[vdW-DF3-opt2] La₄NCl₅ in No. 12: net magnetization = 0.00 Bohr magnetons per atom
[r²SCAN] TaInSr₂O₆ in No. 87: net magnetization = 0.00 Bohr magnetons per atom
[r²SCAN+U] Fe₄CoZnO₈ in No. 216: net magnetization = 1.21 Bohr magnetons per atom [lab value: Co0.5Zn0.5Fe2O4 (alloy, Fd-3m): saturation moment per atom 0.8286 μB (nanostructure, 4 K, VSM to 10 T)]
[r²SCAN] Y3NiSn3 in C2/m: net magnetization = 0.00 Bohr magnetons per atom